Calculated properties

Crystal; Space group; System; Method; Remark; Result; experiment
Mg3CdS4; P-43m; -; PBEsol; -; mean atomic volume 23 Å^3/atom; -
monoclinic SnMoSe₄; P2/m, monoclinic; -; r2SCAN+rVV10; -; mean atomic volume 24 Å^3/atom; -
MnP-type FeP; Pnma; -2% biaxial strain in the (010) plane; PBE; -; magnetic moment 0.0 μ_B/atom; -
MoSeS; -; sheet; PBE; -; calculated direct band gap 1.558 eV; -
orthorhombic BiNbTe₄; Imma, orthorhombic; +1% (010) biaxial strain; r2SCAN; -; calculated band gap 0.0 eV; -
anhydrite (CaSO₄); -; -1.6% (001) biaxial strain; PET-OMat-S (machine-learned potential); -; mean atomic volume 13 Å^3/atom; unstrained CaSO4 (Cmcm): volume 12.76 Å³/atom (diffraction)
Rb2PdTe2; Immm; +3% biaxial strain in the (001) plane, other dimensions held; PBE; -; calculated direct band gap 0.969 eV; -
rhombohedral La₅AlO₉; R3, rhombohedral; -; SevenNet-l3i5+D3(BJ) (machine-learned potential); -; lowest ω_opt(Γ) (< 0 if imaginary) 41.68 1/cm; -
cubic SrTiO₃; Pm3̄m, cubic; at a pressure of 1.5 GPa; PW91; -; conduction-band effective mass 0.54 m_e; SrTiO3 (Pm-3m): electron mass 1.3 m_e (density-of-states, degenerate n-type, Schottky barrier tunnelling)
trigonal Zr₁₀AlSi₆Sn; P3̄1m, trigonal; -; SevenNet-l3i5 (machine-learned potential); -; "c44 39.74 GPa; VRH Poisson's ratio 0.340; isotropic aggregate VP 5.498 km s⁻¹; polycrystalline shear wave velocity 2.709 km s⁻¹; Debye temperature from elastic wave velocities 339.7 K"; -
CaZn2P2; P-3m1; -3% uniaxial strain along [0001]; PBEsol; -; calculated direct band gap 0.731 eV; -
hexagonal SrAuBi; P6₃/mmc, hexagonal; -1% (101̄0) biaxial strain; SevenNet-l3i5 (machine-learned potential); -; lowest ω_opt(Γ) (< 0 if imaginary) -26.35 1/cm; -
orthorhombic ordered Sn₀.₅Ge₀.₂₅Si₀.₂₅O₂; Pmmm, orthorhombic; -; BLYP; doubtful; "Hill-averaged shear modulus GH 80.83 GPa; VRH Young's modulus 206.8 GPa; VRH Poisson's ratio 0.280; isotropic aggregate VP 6.866 km s⁻¹; polycrystalline shear wave velocity 3.798 km s⁻¹; Debye temperature from elastic wave velocities 557.9 K"; -
GeSi3; Pmn21; -; GFN1-xTB (tight binding); -; mean atomic volume 23 Å^3/atom; -
cubic Pb; Fm3̄m, cubic; -; LDA+SOC; -; "electronic density of states near the Fermi level (within about 0.2 eV) 0.514 states/eV per atom; Fermi-surface average of vF 13.32 10⁵ m/s"; -
tetragonal Sr₂TiTaO₆; P4/mmm, tetragonal; -; PBE; -; "unit-cell parameter a 4.010 Å; c 8.033 Å; calculated density 6.428 g/cm³; average nearest-neighbor distance 2.148 Å"; -
monoclinic Zr₂TiMoSi₈; P2, monoclinic; +2% strain along the [100] axis, no transverse cell relaxation; PBE; -; "average nearest-neighbor distance 2.585 Å; minimum first-shell distance around Si 2.534 Å; first-shell Si bond distance (max.) 2.970 Å"; -
orthorhombic Sc₂Ta₂GaAs; F222, orthorhombic; +1.6% (010) biaxial strain; PET-MAD-S 1.6 (machine-learned potential); -; "total energy per atom referenced to zero strain 6.072 meV atom⁻¹; half-trace of the in-plane stress tensor (compression negative) 3.336 GPa"; -
monoclinic NbVO₅; Cm, monoclinic; -; PBEsol; -; calculated direct band gap 2.000 eV; -
Sb₂Te₂Se; -; nanosheet; PBE; -; valence band maximum below the vacuum level 4.9 eV; -
SnSiO4; F-43m; -; r2SCAN; -; conduction-band effective mass 0.50 m_e; -
tetragonal ordered Zr₀.₅Hf₀.₅O₂; I4̄m2, tetragonal; +3% biaxial strain parallel to (001), zero out-of-plane strain; optB88-vdW; doubtful; hole effective mass (harmonic mean over directions) 1.957 m_e; -
LaSc2S4I; P4/mmm; -; r2SCAN; -; Debye temperature from elastic wave velocities 236.8 K; -
rock-salt TiN; Fm-3m; on the lattice of GaN; rSCAN; -; "electronic density of states near the Fermi level (within about 0.2 eV) 0.402 states/eV per atom; Fermi-surface average of vF 7.368 10⁵ m/s"; -